First-principles data

Q: What does r2SCAN give for the (110) face of zinc-blende indium antimonide (9.3 Å slab)?
A: The calculated band gap Eg is 0.95 eV.
Experiment gives bulk InSb (F-43m) a band gap of 0.16 eV.

Q: What does LDA give for N at the Se position (NSe) (next to 3 W) in WMoSe₄ (P6̄m2, no. 187) (1 in every 16 substituted) (remark: doubtful)?
A: The net spin magnetic moment per cell is 0.000 μB and the highest spin moment of any atom is 0.000 μB.

Q: What does MACE-MPA-0 (machine-learned potential) give for the (100) face of Pt₃Se₄Te₂ (C2/m, no. 12) (10.1 Å slab)?
A: The surface energy σ is 0.60 J/m2.

Q: What does r2SCAN give for S at the C position (SC) in TiTaC₂ (R3̄m, no. 166) (12.5% S doping)?
A: The electronic density of states near the Fermi level (within about 0.4 eV) is 0.277 states/eV per atom.

Task: estimate the PET-OMat-S+D3(BJ) (machine-learned potential) result for a neutral Te vacancy (site 1 of 2) in MoSTe (P-3m1) (36-atom cell, from the pure elements).
Answer: E_form 2.42 eV

Q: What does PBEsol give for the (001) face of Ti₂CrSi₆ (C222, no. 21) (19.3 Å slab) (remark: doubtful)?
A: The workfunction is 3.46 eV.

Task: estimate the PBEsol result for the (010) face of TaW₂Mo₃ (Cmm2, no. 35) (6.7 Å slab).
Answer: electronic density of states near the Fermi level (within about 0.2 eV) 0.850 states/eV per atom

Q: What does LDA give for Cl at the S position (ClS) (next to 3 Cd and 1 Zn) in MgCd₂ZnS₄ (Pm, no. 6) (12.5% Cl doping)?
A: The calculated largest gap near EF is 1.177 eV and the calculated energy separation between the highest filled and lowest empty states is 0.000 eV.

Q: What does PBE give for the neutral As vacancy (VAs) (site 4 of 4) in Ga₅AlAs₆ (R3, no. 146) (48-atom supercell) (remark: doubtful)?
A: The net spin magnetic moment per cell is 0.191 μB and the highest spin moment of any atom is 0.012 μB.

Q: What does HSE06@PBE give for phenacite-type germanium nitride?
A: The calculated largest gap near EF is 3.430 eV and the calculated energy separation between the highest filled and lowest empty states is 3.430 eV.

Q: What does r2SCAN give for MgZnSSe (P3m1)?
A: The atomic volume is 22.8 A^3/atom.

Task: estimate the r2SCAN+rVV10 result for Sn at the Sb position (SnSb) in K₂Sb₂Al₂O₇ (P3̄m1, no. 164) (1 in every 4 substituted).
Answer: net spin magnetic moment per cell 1 μB and highest spin moment of any atom 0.104 μB